Simulation summary

K3Na2GaBr6 (space group No. 12) was studied in HSE06, where its calculated minimum direct band gap equals 4.27 eV and its calculated E_gap with SO coupling equals 4.23 eV.
Ca3SnI2 (space group No. 71) was studied in HSE06, where its calculated minimum direct band gap equals 0.71 eV, its calculated E_gap with SO coupling equals 0.51 eV and its calculated lowest direct bandgap including spin-orbit interaction equals 0.70 eV.
C8H16N4S2 (space group C2/c) was studied in r2SCAN+rVV10, where its calculated minimum direct band gap equals 1.70 eV.
LaNbO4 (space group No. 141) was studied in HSE06, where its calculated minimum direct band gap equals 5.84 eV and its calculated E_gap with SO coupling equals 5.74 eV. Experiment gives LaNbO4 (C2/c) an optical gap of 4.35 eV (from a fit that allows for excitons, at an unstated temperature, by diffuse reflectance, on a powder). Experiment gives LaNbO4 (monoclinic fergusonite, C2/c) a band gap of 4.35 eV (powder, UV-vis diffuse reflectance).
LaYGa2O6 (space group No. 26) was studied in HSE06, where its calculated minimum direct band gap equals 5.63 eV and its calculated E_gap with SO coupling equals 5.43 eV.
Na3Cu(CO3)(PO4) (space group No. 11) was studied in r2SCAN, where its calculated minimum direct band gap equals 1.47 eV.
Within HSE06, FrVS2 (space group C2/c) is found to have a calculated minimum direct band gap of 1.76 eV, a calculated E_gap with SO coupling of 1.60 eV and a calculated lowest direct bandgap including spin-orbit interaction of 1.76 eV.
K2NiI4 (space group No. 2) was studied in r2SCAN+U+rVV10, where its calculated minimum direct band gap equals 1.87 eV and its calculated E_gap with SO coupling equals 1.58 eV.
Sc4Zr3O12 (space group P-1) was studied in r2SCAN, where its calculated minimum direct band gap equals 4.68 eV.
Rb2Se3O7 (space group P-1) was studied in HSE06, where its calculated minimum direct band gap equals 5.28 eV and its calculated E_gap with SO coupling equals 5.20 eV.
Within r2SCAN+rVV10, C12H9Cl2CuN3S (space group No. 9) is found to have a calculated minimum direct band gap of 0.66 eV.
Within HSE06, C6H7BrO4 (space group P-1) is found to have a calculated minimum direct band gap of 5.75 eV and a calculated E_gap with SO coupling of 5.67 eV.